DFT results

formula, symmetry, system, theory, remark, result, lab value
orthorhombic MnRb2Te2, "Ibam, no. 72", "(001) in-plane biaxial strain of -2.25%, no out-of-plane cell relaxation", GGA-PBE, -, largest local spin magnetic moment μ_spin 4.674 μB; strain-induced change in total energy 5.652 meV/atom; mean in-plane stress σ_∥ (positive = tensile) -1.066 GPa, -
tetragonal Fe2MgF8, "I422, no. 97", -, r²SCAN, -, largest local spin magnetic moment μ_spin 4.280 μB, -
NiBr3, R-3, -, rev-vdW-DF2, -, largest local spin magnetic moment μ_spin 0.653 μB, -
hexagonal Co3Hf3Ge2Si, "P-6, no. 174", -, GGA-PBEsol, doubtful, largest local spin magnetic moment μ_spin 0.108 μB, -
rhombohedral V4Pt3O13, "R3m, no. 160", -, r²SCAN, -, largest local spin magnetic moment μ_spin 1.530 μB, -
spinel Cr2ZnO4, -, +2.4% (001) biaxial strain, GGA-PBE, not the ground state, largest local spin magnetic moment μ_spin 2.620 μB, -
rhombohedral Ni2BaP2O8, "R-3, no. 148", -, r²SCAN, -, largest local spin magnetic moment μ_spin 1.688 μB, "ordered moment 2 μB (for Ni, 4.2 K, neutron diffraction)"
PbCr3Sn4O12, Im-3, -, PBE+U, -, largest local spin magnetic moment μ_spin 3.740 μB, -
Fe6Au13Al7, R-3, -, GGA-PBE, -, largest local spin magnetic moment μ_spin 2.700 μB, -
tetragonal Co2MgNa3F9, "P4/mmm, no. 123", -, r²SCAN, -, largest local spin magnetic moment μ_spin 2.760 μB, -
cubic Rh2CoO4, "Fd-3m, no. 227", +2% (001) biaxial strain, mBJ, -, largest local spin magnetic moment μ_spin 2.753 μB, "Rh2CoO4 (Fd-3m): ordered moment 3.11 μB (for Co, at 4 K, by neutron diffraction, on a powder)"
rhombohedral Al3GaEu2, "R-3m, no. 166", "(0001) in-plane biaxial strain of -2.25%, no out-of-plane cell relaxation", GGA-PBEsol, -, largest local spin magnetic moment μ_spin 6.518 μB; strain-induced change in total energy 11.45 meV/atom; mean in-plane stress σ_∥ (positive = tensile) -3.982 GPa, -